First-principles data

crystal & symmetry & case & theory & remark & result & observed \\
\hline
C3H6N10Te3 & #1 & under 2 GPa pressure & rVV10 & - & volume per atom 11.8 Å^3/atom & - \\
Ga2STe2 & #12 & +2.4% shear, axes [001] and [010] & LDA & - & harmonic average of the effective mass of holes over crystal directions 0.387 m_e & - \\
AsBr2ClSr3 & #123 & - & HSE06 & - & theoretical electronic band gap 2.32 eV & - \\
Ba2Cl2PTl & #187 & +1.5% isotropic strain within the (0001) plane & HSE06@PBE & - & theoretical electronic band gap 1.17 eV & - \\
chalcopyrite zinc tin arsenide & - & +2.4% strain along [110], no Poisson relaxation & PBEsol & - & E(ε) − E(0) 4.571 meV per atom; uniaxial tensile stress (negative in compression) 2.489 GPa & - \\
YScSe2O6F2 & Pm & - & PBEsol & - & theoretical electronic band gap 3.60 eV & - \\
N3ScW & #161 & - & r2SCAN & - & conduction-band effective mass 0.59 m_e & - \\
CuSnBi & R-3m & at 6 GPa & HSE06 & - & theoretical electronic band gap 0.00 eV & - \\
ZrTi6Sn4 & R-3m & +1% biaxial strain in the (0001) plane & r2SCAN & - & strain along the (0001) plane normal -0.488 % & - \\
SnPbMg2Se2Te2 & P3m1 & -2% biaxial strain in the (0001) plane & HSE06 & - & optical absorption threshold at 10 per micron 2.687 eV; reflectance R at λ = 589 nm 27.35 %; real part of the complex refractive index at 589 nm 3.192; extinction coefficient k at 589 nm 0.005; real part of the complex refractive index at 193 nm 1.514; extinction coefficient k at 193 nm 1.685 & - \\
2H-WTe2 & P63/mmc & - & DD-RSH-CAM & - & optical absorption threshold at 10 per micron 1.645 eV; reflectance R at λ = 589 nm 41.16 %; real part of the complex refractive index at 589 nm 4.354; extinction coefficient k at 589 nm 0.967; real part of the complex refractive index at 193 nm 1.495; extinction coefficient k at 193 nm 2.437 & - \\
O5Pd2Y2 & #84 & - & PBEsol & - & density 7.117 g/cm^3; average nearest-neighbor distance ⟨dNN⟩ 2.071 Å; unit-cell parameter a 6.363 Å; c lattice constant 5.424 Å; mean distance between the palladium site and the 4 closest atoms 2.009 Å & - \\
rocksaline MgN2W & - & -1% isotropic strain within the (0001) plane & mBJ & - & conduction-band effective mass 0.68 m_e & - \\
H6MnNaRb2 & #164 & - & r2SCAN & doubtful & harmonic average of the effective mass of holes over crystal directions 5.481 m_e & - \\
PuIn3 & P4/mmm & - & HSE06 & not the ground state & magnetic moment 0.00 μB/atom & - \\
Cu7Ni5 & #156 & -1.2% isotropic strain within the (0001) plane & r2SCAN & - & theoretical electronic band gap 0.00 eV & - \\
Cd3MgS2Se2 & #166 & - & r2SCAN & - & harmonic average of the effective mass of holes over crystal directions 0.556 m_e & - \\
LiNbRhTl & #216 & - & EV93 & - & theoretical electronic band gap 0.79 eV & - \\
α-triphosphorus pentanitride & #15 & - & HSE06 & - & unit-cell parameter a 8.104 Å; lattice parameter b 5.854 Å; c lattice constant 9.150 Å; density 2.767 g/cm^3; average nearest-neighbor distance ⟨dNN⟩ 1.576 Å; β (conventional cell) 115.7 deg & P3N5 (α): density = 2.77 g/cm³ \\
FeNi4 & #87 & - & PBEsol & - & magnetic moment 1.01 μB/atom & Fe0.2Ni0.8 (alloy, Fm-3m): saturation moment per atom = 1.06 μB (magnetization below 5 K) \\
AlGa2N3 & #21 & - & r²SCAN+D4 & doubtful: it includes the strain energy of another functional's geometry & energy per atom referenced to the C2221 atomic arrangement 0.648 meV per atom & - \\
LaMn2NSi & #63 & - & PET-OMat-S (machine-learned potential) & without LO-TO splitting & highest phonon wavenumber at q = 0 (without LO–TO splitting) 608 cm⁻¹ & - \\
KTe6U2 & #71 & - & r2SCAN & - & average DOS within approximately ±0.2 eV of the Fermi level 0.403 states/eV per atom; spin polarization near EF 75.35 %; largest atomic spin magnetic moment 2.327 Bohr magnetons & - \\
Co4CrPdRh2 & #115 & same cell size and shape as CrIr4Rh2Pd & r2SCAN & - & average DOS within approximately ±0.2 eV of the Fermi level 1.111 states/eV per atom; spin polarization near EF -38.36 %; largest atomic spin magnetic moment 2.669 Bohr magnetons & - \\